RS-DDH run on Li2SnS3 (Imm2, no. 44) finished: calculated band gap = 3.1 eV [experimental value: Li2SnS3 (monoclinic, C2/c): band gap 2.38 eV]
LDA run on Ni3AgN (Pm-3m, no. 221), -1.5% biaxial strain in the (001) plane finished: calculated band gap = 0.0 eV
r2SCAN+SOC run on TiIrPtFe (Pmmm, no. 47) finished: calculated band gap = 0.0 eV
rSCAN run on SnGeSi6 (P-42m) finished: calculated band gap = 0.3 eV
HSE06 run on Rb2CrBr4 (I4/mmm, no. 139), on the lattice of Rb2CrCl4 (remark: doubtful) finished: calculated band gap = 0.2 eV
HSE06 run on Ta2NbWCu2 (Cmmm), on the lattice of Ta2NbWRu2 finished: calculated band gap = 0.0 eV
DD-RSH-CAM run on zincblende beryllium oxide, -1% biaxial strain in the (110) plane finished: calculated band gap = 10.9 eV [experimental value: unstrained BeO (P63mc): band gap 10.6 eV]
HSE12 run on Pt2ZnCu5 (I4/mmm, no. 139) finished: calculated band gap = 0.0 eV
GW (G₀W₀@HSE06) run on strontium oxide (P42/mnm, no. 136), on the lattice of BaO finished: calculated band gap = 3.9 eV [experimental value: unstrained SrO (Fm-3m): band gap 5.7 eV]
LC-ωPBE+SOC run on Na2CaPbBr6 (R3) finished: calculated band gap = 8.7 eV
WC run on SO2 (P1), at 2 GPa finished: calculated band gap = 2.6 eV
HSE06 run on LaSc3O6 (R-3, no. 148), on the lattice of YSc3O6 finished: calculated band gap = 5.8 eV
HSE06 run on Ag3SbO4 (P-43n, no. 218) (remark: doubtful) finished: calculated band gap = 0.7 eV
r2SCAN run on rocksalt calcium oxide (Fm-3m, no. 225), +2% biaxial strain in the (110) plane finished: calculated band gap = 4.1 eV [experimental value: unstrained CaO (Fm-3m): band gap 6.9 eV (direct, optical)]
WC run on HfTaGe (Fmmm, no. 69) finished: calculated band gap = 0.0 eV
PBEsol run on zincblende boron phosphide (F-43m, no. 216) finished: calculated band gap = 1.1 eV [experimental value: band gap 1.97 eV (zinc blende, single crystal, 298 K, indirect, electroluminescence)]